Calculated properties

When Cd4Zn3S5Te2 (R3m) (+1% biaxial strain in the (0001) plane, other dimensions held) is calculated with r²SCAN (remark: without LO-TO splitting), the highest zone-center phonon is 321 cm⁻¹. We ran DFT-LDA on Ag5In (R32) and found that its formation energy is -0.05 eV per atom. When Hf₃TiRh₄Bi₄ (P4̄3m) is calculated with PET-OMat-S (machine-learned potential), the bulk modulus is 136 GPa. When La₂Si₃ (Imm2) is calculated with r²SCAN, the density is 4.765 g/cm³, the mean distance to the nearest neighbour is 2.673 Å, the lattice constant a is 4.017 Å, the lattice constant b is 4.349 Å, the lattice constant c is 14.44 Å and the mean distance from the La site to its first shell of neighbours is 3.201 Å. We ran GGA-PBEsol on Sn₂GeSi₅ (P3m1) (under biaxial strain of +0.8% in the (0001) plane) (remark: without LO-TO splitting) and found that its highest zone-center phonon is 448 cm⁻¹. When Na₂Be₂AsP (Imma) is calculated with GGA-PBEsol, the mean electronic relative permittivity is 7.990 and the long-wavelength refractive index (mean over directions) is 2.827. We ran rigid-ion Morse (force field) on Ba3SrO4 (Pm-3m) and found that its volume is 19.9 Å³ per atom. When paraguanajuatite (Bi₂Se₃) (+1.2% [112̄0] uniaxial strain) is calculated with sX-LDA, the calculated band gap is 0.59 eV. Experiment gives unstrained Bi2Se3 (quintuple-layer structure, R-3m) a band gap of 0.3 eV (ARPES). When Mg₂CdZnTe₄ (Amm2) is calculated with GGA-PBEsol (remark: without LO-TO splitting), the highest zone-center phonon is 264 cm⁻¹. When Y2TeSeH2 (P-6m2) is calculated with GGA-PBEsol, the electron effective mass is 0.23 electron masses. We ran GGA-PBEsol on Mn₂CdSi (P4/mmm) and found that its magnetic moment is 1.12 μB per atom. We ran revTPSS on Be₃Hg₂ZnTe₆ (P3m1) and found that its hole mass (harmonic mean over directions) is 0.225 m_e. We ran r²SCAN on TiNbF₆ (Fm3̄m) and found that its lattice constant a is 8.050 Å and its density is 3.244 g/cm³. When GaAlNP (R3m) (under biaxial strain of +1% in the (0001) plane) is calculated with DFT-LDA, the volume is 15.4 Å³ per atom. We ran r²SCAN on Ba₂CaGaO (P4/mmm) and found that its density is 4.596 g/cm³, its mean distance to the nearest neighbour is 2.769 Å, its mean distance from Ca to its 2 nearest neighbours is 2.310 Å and its mean distance from Ba to its 2 nearest neighbours is 2.798 Å. We ran r2SCANh on MgCdS₂ (P4̄m2) and found that its calculated smallest direct gap is 3.229 eV. When tetragonal zircon BiVO4 (I41/amd) is calculated with GGA-PBEsol, the lowest optical phonon at the zone centre (negative if imaginary) is 71.01 cm⁻¹, the mean lattice thermal conductivity at 300 K is 2.502 W/(m K), the lattice thermal conductivity across the c axis at 300 K is 2.147 W/(m K), the lattice thermal conductivity along the c axis at 300 K is 3.213 W/(m K) and the mean lattice thermal conductivity at 300 K with a single isotope of each element is 2.503 W/(m K). Experimentally, BiVO4 (C2/c) has a thermal conductivity of 1.74 W/(m K) (polycrystal, 96% dense, 295 K, laser flash diffusivity with DSC heat capacity). We ran AM05 on NiZnGa (Pmmm) and found that its density of states within about 0.2 eV of the Fermi level is 0.377 states/eV per atom and its mean Fermi velocity is 7.102 10⁵ m/s. We ran GGA-PBEsol on Ti₄CuAlN₂ (P6̄m2) and found that its lowest optical phonon at the zone centre (negative if imaginary) is 75.07 cm⁻¹, its resistivity from phonons at 300 K (in the basal plane) is 42.46 μΩ cm, its resistivity from phonons at 300 K (along c) is 75.91 μΩ cm, its electron-phonon coupling constant λ is 0.503 and its electrons' mean free path at 300 K is 3.728 nm. When NaLi2BrI2 (I4/mmm) is calculated with PET-MAD-S 1.6 (machine-learned potential) (remark: doubtful: the cell and its end members may not have kept one structure), the energy of mixing from Na3BrI2 and Li3BrI2 in the I4/mmm structure is 2.448 meV/atom. We ran TPSS on Ga₂NAs (Pmc2₁) and found that its density of states within about 0.4 eV of the Fermi level is 0.055 states/eV per atom. We ran r²SCAN on Zr8Fe3Ge (P422) (remark: without LO-TO splitting) and found that its highest zone-center phonon is 226 cm⁻¹. When PtAl₄Ge (P4/mmm) is calculated with r²SCAN, the resistivity from phonons at 300 K (in the basal plane) is 23.42 μΩ cm, the resistivity from phonons at 300 K (along c) is 23.39 μΩ cm, the electron-phonon coupling constant λ is 0.391 and the electrons' mean free path at 300 K is 13.55 nm. When GaAl₃AsSb₃ (R3m) (-3% [11̄00] uniaxial strain) is calculated with GGA-PBEsol, the lowest optical phonon at the zone centre (negative if imaginary) is 37.51 cm⁻¹.